Ba₃CoO₄F [I4/mcm] was studied in PBE+U, where its volume equals 17 Å³ per atom.
Within PET-MAD-S 1.6 (machine-learned potential), Ti5Al2C3 [R-3m] is found to have a volume of 13 Å³ per atom.
When Rb2PdC2 (P-3m1) is measured, the volume is 26.30 Å³/atom (diffraction). Within r²SCAN, Rb₂PdC₂ [P3̄m1] is found to have a volume of 26 Å³ per atom.
Zr2AlC MAX phase [P63/mmc] (-0.5% uniaxial strain along [0001]) was studied in PBEsol, where its volume equals 17 Å³ per atom.
InGaAl2P4 [P3m1] (+1.5% biaxial strain in the (0001) plane) was studied in PET-OMat-S (machine-learned potential), where its volume equals 23 Å³ per atom.
Mn₂Cu₃Ni₃ [P4mm] was studied in PBEsol, where its volume equals 11 Å³ per atom.
In experiments on Cr3Si (Pm-3n), the volume is 11.81 Å³/atom (diffraction). Cr₃Si [Fm3̄m] was studied in PBE (remark: doubtful), where its volume equals 12 Å³ per atom.
Within PBE, V3Ti3Al2C4 [P3m1] is found to have a volume of 12 Å³ per atom.
Within PET-OMat-S (machine-learned potential), TiTa₃Nb₂C₃ [Cm] (biaxially strained by +1% in the (001) plane) is found to have a volume of 14 Å³ per atom.
Ti2MoCN2 [Imm2] was studied in PET-OMAD-S (machine-learned potential), where its volume equals 10 Å³ per atom.
ordered Pd₂Ge₀.₅Si₀.₅ [P6̄m2] was studied in MACE-MPA-0 (machine-learned potential), where its volume equals 15 Å³ per atom.
Within optB88-vdW, ordered Ti₀.₅Hf₀.₅SeTe [Pm] is found to have a volume of 27 Å³ per atom.
Within PET-MAD-S 1.6 (machine-learned potential), ordered SnS₀.₅Se₀.₅ [Pmn2₁] (remark: doubtful: it relaxed to a cell whose proportions differ from the given one's by over 8%) is found to have a volume of 27 Å³ per atom.
Within PBEsol, ZrSiN₂O [Cc] is found to have a volume of 15 Å³ per atom.
ordered Ga₁.₅Al₁.₅Sb₁.₅As₀.₅Bi [Cm] was studied in PBE, where its volume equals 30 Å³ per atom.
Within revPBE, CsSnClI2 [Pmmm] (-1% uniaxial strain along [010]) is found to have a volume of 47 Å³ per atom.